Calculated properties

## hcp Cu (space group P63/mmc), started as P-3m1
GFN1-xTB (tight binding) results
mean atomic volume: 14.0 A^3/atom
measured: Cu (Fm-3m): volume 11.81 Å³/atom (diffraction)

## Ta2WCrP4 (space group P3m1)
SevenNet-l3i5 (machine-learned potential) results
G_VRH: 96.68 GPa
VRH Young's modulus: 247.6 GPa
second-order elastic constant C11: 257.4 GPa
second-order elastic constant C12: 118.2 GPa
second-order elastic constant C13: 154.2 GPa
second-order elastic constant C33: 364.2 GPa

## rock-salt SrSe (space group #225)
LAK results
mean atomic volume: 31.7 A^3/atom
measured: volume 30.23 Å³/atom (diffraction)

## Ge1 S2 (space group #137)
vdW-DF-cx results
mean atomic volume: 21.8 A^3/atom
measured: Ge1 S2 (I-42d): volume 22.88 Å³/atom (diffraction)

## C2 Hf1 Si1 (space group #186)
PBEsol results
second-order elastic constant C13: 127.4 GPa
second-order elastic constant C33: 267.7 GPa
second-order elastic constant C44: 29.56 GPa

## GaAl2Sb3 (space group P3m1)
PBEsol0 results
calculated energy gap: 1.53 eV

## As2 In5 Sb3 (space group #119), biaxially strained by -2.25% in the (001) plane, cell otherwise fixed
PET-OMat-S (machine-learned potential) results
strain energy: 10.47 meV atom⁻¹
average in-plane stress (tensile positive): -2.277 GPa

## Ge1 O8 Si3 (space group #71), (010) biaxial strain, ε = +1.5%
PBEsol results
mean atomic volume: 8.4 A^3/atom

## Ir1 Mo1 Ru5 W1 (space group #38)
PET-OMat-S (machine-learned potential) results
mean atomic volume: 14.3 A^3/atom

## Cr2 F1 N1 (space group #166)
PBEsol results
remark: doubtful
mean atomic volume: 10.2 A^3/atom

## ZrPt2Se6 (space group P-3m1), +1% uniaxial strain along [1-100]
PBE+D3(BJ) results
average lateral strain: -0.310 %

## cubic perovskite PbHfO3, starting from the Pm-3m structure
MACE-MPA-0 (machine-learned potential) results
mean atomic volume: 14.4 A^3/atom
measured: PbHfO3 (Pbam): volume 14.10 Å³/atom (100 K, diffraction)

## HfNI, sheet, +1% biaxial strain in its plane
PBEsol results
ionization energy: 5.15 eV

## N4 Nb3 Ti1 (space group #187), keeping the Nb3VN4 lattice
r2SCAN results
density of states within about 0.2 eV of the Fermi energy: 0.310 states/eV per atom

## 1T-CrS2, uniaxially strained by +2.4% along [1-100]
rev-vdW-DF2 results
magnetization M: 0.69 Bohr magnetons per atom

## LaYGa2O6 (space group P4/mmm), at 2 GPa
PBE0@PBE results
calculated minimum vertical band gap: 6.039 eV

## Nb2O5 (space group Cmmm)
PBE results
mean atomic volume: 14.0 A^3/atom
measured: Nb2O5 (C2/c): volume 11.91 Å³/atom (diffraction)

## Ge3Si5 (space group Cm), +3% biaxial strain in the (100) plane, other dimensions held
PBEsol results
remark: doubtful: the gap is so narrow that the bands may be crossed or inverted
calculated energy gap: 0.11 eV

## ScHf3 (space group P63/mmc), -0.8% uniaxial strain along [0001]
PET-OMAD-S (machine-learned potential) results
strain energy: 0.628 meV atom⁻¹
axial stress under uniaxial loading (tensile positive): -1.126 GPa

## Ge2 Sc2 Te5 (space group #164)
LDA results
mean atomic volume: 27.1 A^3/atom

## NiPd (space group P4mm)
PBEsol results
density of states within about 0.4 eV of the Fermi energy: 1.469 states/eV per atom
spin polarization ratio near the Fermi energy: -54.65 %
max. atomic spin moment ms: 0.787 Bohr magnetons
configurational energy relative to the ordered P4/mmm structure containing 22% unlike pairs: -3.118 meV atom⁻¹

## Cd1 F4 Zn1, atomically thin sheet, +1.2% uniaxial strain along the shortest lattice vector
LAK results
ionization energy: 9.16 eV

## As2 Be1 Si1 (space group #160)
PBE results
crystallographic density Dx: 4.005 g/cm³
average nearest-neighbour interatomic distance: 2.288 Å
a-axis length: 3.802 Å
unit-cell edge length c: 18.57 Å
mean bond length between the Si site and its 4 nearest neighbours: 2.409 Å

## Re4 S3 Se3 Te2 (space group #6)
LDA results
remark: doubtful: it includes the strain energy of another functional's geometry
enthalpy of formation: -0.21 eV per atom